Simulation summary

* Rh2Ni3Al10 (space group P4/mmm): PBEsol volume per atom 15.6 Å³/atom
* ilmenite CdSnO3 (space group R-3), +3% biaxial strain in the (11-20) plane: PET-MAD-S 1.6 (machine-learned potential) volume per atom 13.4 Å³/atom
* C (space group Fd-3m), +3.6% biaxial strain in the (001) plane: LCBOP (force field) volume per atom 6.0 Å³/atom; vs measured: unstrained C (Fd-3m): volume 5.67 Å³/atom (323 K, diffraction)
* Y3Hf3CoHg2 (space group Amm2), uniaxial strain ε = -0.8% along [010]: PBEsol volume per atom 22.6 Å³/atom
* YIn2N3 (space group P-3m1): PET-OMat-S (machine-learned potential) volume per atom 13.6 Å³/atom
* Co2Ni3Si10 (space group C2/m), -2% equibiaxial strain in (001): PBE volume per atom 12.8 Å³/atom
* zinc-blende GaP (space group F-43m): RPBE+D3 volume per atom 21.1 Å³/atom; vs measured: volume 20.24 Å³/atom (diffraction)
* rutile TiO2 (space group P42/mnm): PBE volume per atom 10.7 Å³/atom; vs measured: volume 10.40 Å³/atom (diffraction)
* Mg3CoF8 (space group Cmmm), +2% equibiaxial strain in (100): PBEsol volume per atom 11.4 Å³/atom
* Nb5C2Ge2Sn (space group R3m): PET-MAD-S 1.6 (machine-learned potential) volume per atom 17.9 Å³/atom
* spinel ZnIn2O4 (space group Fd-3m): PBEsol+D3 volume per atom 12.7 Å³/atom
* Al (space group Fm-3m): PBEsol volume per atom 16.1 Å³/atom; vs measured: volume 16.41 Å³/atom (diffraction)
* Al2PAs (space group R-3m): PBE volume per atom 17.4 Å³/atom
* CaPbHf2O6 (space group P4/mmm): PBE volume per atom 14.0 Å³/atom
* DyScTe2 (space group R-3m): SevenNet-0 (machine-learned potential) volume per atom 27.3 Å³/atom
* CsSrFe4As4 (space group C2/m): SevenNet-l3i5 (machine-learned potential) volume per atom 20.0 Å³/atom